Ga2CuAgSe4 in I-4, uniaxial strain ∥ [110]: -1.5%
functional: GGA-PBEsol
length of lattice vector c: 11.28 Å
D_calc: 5.713 g cm⁻³
avg. NN distance rNN: 2.424 Å
shortest bond length from Ga to its first coordination sphere: 2.424 Å
longest center-to-vertex distance in the Ga coordination polyhedron: 2.441 Å
average lateral strain: 0.490 %

V2GeO in Cmmm, 4 GPa
functional: GGA-PBEsol
atomic volume: 11.9 Å3/atom

ThLi2N2 in P-3, 6 GPa
functional: GGA-PBEsol
atomic volume: 12.2 Å3/atom
experiment: ThLi2N2 (P-3) at ambient pressure: volume = 13.11 Å³/atom (diffraction)

Ti2CaBaO6 in Pm
functional: r²SCAN
computed VBM–CBM gap: 2.68 eV